DFT results

r²SCAN run on Ag3Al5S9 in P1 finished: bulk modulus = 51 GPa
r²SCAN run on orthorhombic CaPoO₃ in Pnma finished: bulk modulus = 76 GPa
r²SCAN run on chrysoberyl (BeAl₂O₄) finished: bulk modulus = 237 GPa; vs experiment: bulk modulus 242 GPa (high-pressure X-ray diffraction)
r²SCAN run on trigonal Zr₃₆In₁₈N₁₉ in P3m1 finished: bulk modulus = 141 GPa
r²SCAN+rVV10 run on tetragonal LiGaSe₂ in I-42d finished: bulk modulus = 42 GPa
r²SCAN+U run on cubic Y₂Ni₂O₇ in Fd-3m finished: bulk modulus = 207 GPa
r²SCAN run on monoclinic Zn₂AlVN₄ in Pc finished: bulk modulus = 182 GPa
r²SCAN run on α-YC₂ finished: bulk modulus = 120 GPa
r²SCAN run on CsCl-type IrGa in Pm-3m finished: bulk modulus = 246 GPa
r²SCAN+rVV10 run on tetragonal InAl₂Sb₃ in P-4m2 finished: bulk modulus = 54 GPa
r²SCAN run on MnCoPt2 in P2/m finished: bulk modulus = 190 GPa
r²SCAN run on rhombohedral Ti₃Co₄Cu in R-3m finished: bulk modulus = 167 GPa
r²SCAN run on cubic CoNiAlSi in F-43m finished: bulk modulus = 202 GPa
r²SCAN+rVV10 run on orthorhombic LiMg₂AlTeSe₃ in Pmn2₁ finished: bulk modulus = 42 GPa
r²SCAN run on trigonal Li₄Mg₂SiTe₂ in P-3m1 finished: bulk modulus = 36 GPa
r²SCAN run on rhombohedral Zr₆O₂N₅ in R-3m finished: bulk modulus = 137 GPa
r²SCAN run on orthorhombic Sc₃O₄ in Cmcm finished: bulk modulus = 194 GPa
r²SCAN run on monoclinic Ba₄GeO₃ in P2₁/m finished: bulk modulus = 56 GPa
r²SCAN run on rhombohedral Fe₆GaSb₃ in R3m finished: bulk modulus = 94 GPa
r²SCAN run on Y2Ru2O7 in Fd-3m finished: bulk modulus = 208 GPa
r²SCAN run on tetragonal Ta₄₉Ni₁₁Si₁₂ in P422 finished: bulk modulus = 228 GPa
r²SCAN+U run on orthorhombic CaPbV₂O₈ in Pnnm finished: bulk modulus = 64 GPa
r²SCAN run on rhombohedral Pd₄Cu₅Zn in R3m finished: bulk modulus = 168 GPa
r²SCAN run on hexagonal Sm₃IrIn₅ in P-62m finished: bulk modulus = 61 GPa
r²SCAN run on orthorhombic LaNi₄Ga in Cmmm finished: bulk modulus = 139 GPa
r²SCAN run on CaC₂-III finished: bulk modulus = 59 GPa; vs experiment: CaC2 (CaC2-I, tetragonal, I4/mmm): bulk modulus 62 GPa (powder, in situ high-pressure XRD)
r²SCAN+rVV10 run on Ba3Ge2Si2Te in Cm finished: bulk modulus = 31 GPa
r²SCAN+rVV10 run on trigonal InAlWO₆ in P321 finished: bulk modulus = 198 GPa
r²SCAN run on rhombohedral Ag₈BeAl₇O₁₆ in R-3m finished: bulk modulus = 174 GPa
r²SCAN run on WReCo2B2 in Pmn21 finished: bulk modulus = 365 GPa
r²SCAN run on tetragonal Ti₂CO in P4/nmm finished: bulk modulus = 233 GPa
r²SCAN run on hexagonal In₃Hf₆N₄ in P-6m2 finished: bulk modulus = 161 GPa